Calculated properties

formula, symmetry, theory, volume per atom [Å³/atom], experiment
Cs3ScBi2, Ibam, r2SCAN+rVV10, 48.5, -
La3YPd12, P4/mmm, DFT-r2SCAN, 18.2, -
monoclinic CaPu(PO₄)₂, No. 12, DFT-r2SCAN, 13.5, -
tetragonal La₅Ga₂Ge, No. 140, DFT-r2SCAN, 29.5, -
Ho(C2O4)F·4H2O, C2/c, r2SCAN+rVV10, 10.4, -
La8As4PSe3, R-3m, r2SCAN+rVV10, 28.7, -
tetragonal Sc₄Mg₃In, No. 139, DFT-r2SCAN, 22.8, -
Gd5Fe2B6, R-3m, DFT-r2SCAN, 15.7, -
Mg3Au2In3, P-62m, DFT-r2SCAN, 20.6, -
tetragonal CrNiIr₂, No. 139, DFT-r2SCAN, 13.0, -
monoclinic TlMoF₆, No. 12, r2SCAN+U, 16.6, -
hexagonal ErAuSn, No. 186, DFT-r2SCAN, 23.0, ErAuSn (F-43m): volume = 24.02 Å³/atom (diffraction)
tetragonal Sc₃VNi₁₂, No. 123, DFT-r2SCAN, 12.0, -
triclinic C₁₃H₁₅N₃O₈, No. 2, r2SCAN+rVV10, 8.9, -
monoclinic Sr₄Ca₃Zn₂, No. 12, DFT-r2SCAN, 41.8, -
orthorhombic Ba₄Ti₂IrO₁₀, No. 64, DFT-r2SCAN, 14.9, -
Li2YSc3S6, C2/m, DFT-r2SCAN, 18.4, -
orthorhombic Ba₅SiBi₂, No. 62, r2SCAN+rVV10, 41.7, -
cubic CoPtZn₂, No. 225, DFT-r2SCAN, 13.3, -
MgZn2-type HoRe₂, -, DFT-r2SCAN, 18.3, -
monoclinic La₂AlSn₂, No. 12, DFT-r2SCAN, 29.4, -
tetragonal Rb₂NiBr₅, No. 107, r2SCAN+U+rVV10, 33.0, -
ZrRh2Zn, P4/mmm, DFT-r2SCAN, 15.2, -
monoclinic RbKZnSn, No. 11, DFT-r2SCAN, 37.4, -